{"compound": "indium oxide (In2O3)", "space_group": "C2/m, No. 12", "expt.": "In2O3 (cubic, Ia-3): band gap 2.8 eV", "method": "DD-RSH-CAM+SOC", "computed energy gap [eV]": 2.94}
{"compound": "L10 IrTi", "expt.": "IrTi (phase not stated): band gap 0 eV (a metal, no gap)", "method": "PBEsol+DMFT", "computed energy gap [eV]": 0.00}
{"compound": "SrHSCl", "space_group": "P63mc, No. 186", "method": "hybrid DFT (HSE06)", "computed energy gap [eV]": 5.18}
{"compound": "Ga2Si2O7", "space_group": "Fd-3m, No. 227", "method": "DFT (r2SCAN)", "computed energy gap [eV]": 2.33}
{"compound": "AuPtCuMn", "space_group": "Pmmm, No. 47", "method": "HSEsol", "computed energy gap [eV]": 0.00}
{"compound": "SrAuIn2Ge", "space_group": "I4mm", "system": "+1% uniaxial strain along [110], other dimensions held", "method": "hybrid DFT (HSE06)", "computed energy gap [eV]": 0.00}
{"compound": "Y4HfZr3Sb4", "space_group": "C2/m", "method": "DFT (PBEsol)", "computed energy gap [eV]": 0.00}
{"compound": "Cs3TeO3F3", "space_group": "R3, No. 146", "method": "hybrid DFT (HSE06)", "computed energy gap [eV]": 4.78}
{"compound": "dimanganese phosphide (Mn2P)", "space_group": "P4/nmm, No. 129", "expt.": "Mn2P (P-62m): band gap 0 eV (a metal, no gap)", "method": "MS-B86bl", "remark": "not the ground state", "computed energy gap [eV]": 0.00}
{"compound": "MgCu2GeS2Te2", "space_group": "Fmm2, No. 42", "method": "hybrid DFT (HSE06)", "computed energy gap [eV]": 1.09}
{"compound": "BaLaAg2Sb2", "space_group": "P-3m1", "method": "rSCAN", "computed energy gap [eV]": 0.00}
{"compound": "Hf2ZrGeO8", "space_group": "I-4", "method": "hybrid DFT (HSE06)", "computed energy gap [eV]": 6.01}
{"compound": "Zn2ScSbO6", "space_group": "R3, No. 146", "system": "uniaxially strained by +1.2% along [0001]", "method": "hybrid DFT (HSE06)", "computed energy gap [eV]": 4.47}
{"compound": "Mn2CoGa", "space_group": "F-43m", "expt.": "band gap 0 eV (metallic, no gap)", "method": "OFR2", "computed energy gap [eV]": 0.00}
{"compound": "K3NbSe4", "space_group": "I-43m", "method": "DFT (PBEsol)", "computed energy gap [eV]": 1.64}
{"compound": "PtDySi3", "space_group": "I4mm, No. 107", "method": "PBEsol+SOC", "computed energy gap [eV]": 0.00}
{"compound": "Co2LaSi", "space_group": "R-3m, No. 166", "method": "hybrid DFT (HSE06)", "computed energy gap [eV]": 0.00}
{"compound": "Mg4Hg3S6Se", "space_group": "R3m", "system": "at 1 GPa", "method": "hybrid DFT (HSE06)", "computed energy gap [eV]": 1.10}
{"compound": "Cr2Ba2OSe2F2", "space_group": "I4/mmm, No. 139", "method": "hybrid DFT (HSE06)", "remark": "not the ground state; doubtful", "computed energy gap [eV]": 1.14}
{"compound": "chalcopyrite CuBS2", "system": "uniaxially strained by +4.5% along [001]", "expt.": "unstrained CuBS2 (I-42d): band gap 3.61 eV (powder, UV-Vis diffuse reflectance)", "method": "DFT (PBEsol)", "computed energy gap [eV]": 1.88}
{"compound": "Ge2SSe3", "space_group": "Cm", "method": "HISS+SOC", "computed energy gap [eV]": 1.93}
{"compound": "In2ScYN4", "space_group": "I4/mmm, No. 139", "method": "hybrid DFT (HSE06)", "computed energy gap [eV]": 0.94}
{"compound": "PtRu2Ta", "space_group": "I-4m2, No. 119", "method": "hybrid DFT (HSE06)", "computed energy gap [eV]": 0.00}
{"compound": "Ga2Cd3", "space_group": "P-3m1, No. 164", "method": "HISS+SOC", "computed energy gap [eV]": 0.00}
{"compound": "germanium dichloride (GeCl2)", "space_group": "Pnma, No. 62", "method": "DSH", "computed energy gap [eV]": 3.39}
{"compound": "wurtz-stannite CdAg2SiS4", "system": "+1.2% (010) biaxial strain", "expt.": "unstrained CdAg2SiS4 (Pmn21): band gap 2.56 eV (powder, diffuse reflectance)", "method": "DD-PBE0", "computed energy gap [eV]": 2.33}
{"compound": "Sb2S2Te", "space_group": "R-3m, No. 166", "system": "-1.5% (0001) biaxial strain", "method": "DD-r2SCANH", "computed energy gap [eV]": 1.17}
{"compound": "Cu2SrBa3O4Se2", "space_group": "I4mm, No. 107", "method": "hybrid DFT (HSE06)", "computed energy gap [eV]": 0.00}
{"compound": "Gd2AsO2", "space_group": "I4/mmm, No. 139", "method": "WC", "computed energy gap [eV]": 0.00}
{"compound": "Mg2CdTe2Se", "space_group": "Cmc21", "method": "DD-r2SCANH", "computed energy gap [eV]": 3.35}
{"compound": "CaSrNI", "space_group": "P63mc, No. 186", "method": "evGW0@r2SCAN", "computed energy gap [eV]": 3.28}
{"compound": "Mg2NaRbAs2", "space_group": "P4mm, No. 99", "method": "hybrid DFT (HSE06)", "computed energy gap [eV]": 1.49}